First-principles data

Ba4RhAsCl2 [P2/m] / r2SCAN / mean clamped-ion dielectric constant: 6.360 / static refractive index n(0) averaged over directions: 2.522
La2InTe [Cmcm] / PBEsol / mean atomic volume: 32 Å³ per atom
MgZn2S2Se [P3m1], +1% isotropic strain within the (0001) plane / PBEsol (remark: without LO-TO splitting) / top zone-centre optical mode: 351 cm-1
LiLu2O3H [Immm] / MACE-MPA-0 (machine-learned potential) (remark: without LO-TO splitting) / top zone-centre optical mode: 1750 cm-1
BaLa2Au [P4mm] / HSE06 / lowest optical phonon frequency at Γ (imaginary shown as negative): 44.05 cm-1
titanium tin carbide [R3m] / HSE12s / calculated band-gap energy: 0.0 eV
Ag2AsS3 [Imm2], -3% biaxial strain in the (100) plane / r2SCAN / mean atomic volume: 21 Å³ per atom
CoWN2 [P6_3mc] / PET-OMat-S (machine-learned potential) (remark: not the ground state) / formation energy from the elements: -0.2 eV per atom
T′-phase lanthanum copper oxide, +2% isotropic strain within the (110) plane / PBEsol / mean atomic volume: 14 Å³ per atom; vs lab value: unstrained La2CuO4 (Cmce): volume 13.63 Å³/atom (diffraction)
LaZrAu2Ge2 [P-3m1] / HSE06 / calculated band-gap energy: 0.0 eV
Sc3Br2ClI6 [Cm] / PET-OMat-S+D3(BJ) (machine-learned potential) / maximum phonon frequency at Γ (simulation cell): 419.3 cm-1 / ΔE_mix vs. Cm ScBrI2 and Cm ScClI2: 0.053 meV/atom
Pd2CuAl3 [P4/mmm] / HSE12s / DOS within ~0.2 eV of EF: 0.231 states/eV per atom
Zr3Pd4Bi2As2 [I-42m] / HISS / hole effective mass (harmonic mean over directions): 0.331 m_e / ΔE_mix vs. I-42m Zr3Pd4As4 and I-42m Zr3Pd4Bi4: 42.87 meV/atom
ZrZnIn [P6_3/mmc] / PBEsol (remark: without LO-TO splitting) / top zone-centre optical mode: 199 cm-1
LiRuO3 [P2_1/m] / PBEsol / shear modulus (VRH average): 26.31 GPa / modulus of elasticity (Hill average): 69.09 GPa / νH: 0.313 / longitudinal wave velocity of the polycrystalline aggregate: 4.642 km/s / polycrystalline transverse sound velocity: 2.422 km/s / Debye temperature from elastic constants: 356.9 K
HfNbCN [R3m] / PBEsol / DOS within ~0.2 eV of EF: 0.326 states/eV per atom / average Fermi velocity: 6.837 10⁵ m/s / intraband plasma frequency ωp (isotropic average): 6.441 eV / ħω_p,ab: 7.011 eV / intraband plasma energy for polarisation parallel to the c axis: 5.111 eV / product of resistivity and electron mean free path, averaged over directions: 9.057 10⁻¹⁶ Ω m²
Ta7WN8 [P-3m1] / r2SCAN / mean atomic volume: 11 Å³ per atom
SnGe3 [R-3m], +3% uniaxial strain along [11-20] / HSE12 / calculated band-gap energy: 0.0 eV
ScZrNi2 [P4/mmm] / PBEsol / elastic constant C13: 97.91 GPa / elastic constant C33: 188.7 GPa / elastic constant C44: 44.11 GPa / intraband plasma frequency ωp (isotropic average): 5.490 eV / ħω_p,ab: 5.499 eV / intraband plasma energy for polarisation parallel to the c axis: 5.472 eV
C2Si3 [C2/m] / PBEsol / DOS within ~0.2 eV of EF: 0.125 states/eV per atom
MnNi7 [Fm-3m] / HSE03 (remark: without LO-TO splitting) / top zone-centre optical mode: 303 cm-1
MgTi2O5 [Cmcm], on the lattice of MgCr2O5 / r2SCAN / lowest optical phonon frequency at Γ (imaginary shown as negative): -148.0 cm-1
Bi2ScAlO6 [R3] / r2SCAN / me*: 0.53 m_e
TaZrMo4 [F-43m] / HSE06 / compression modulus: 233 GPa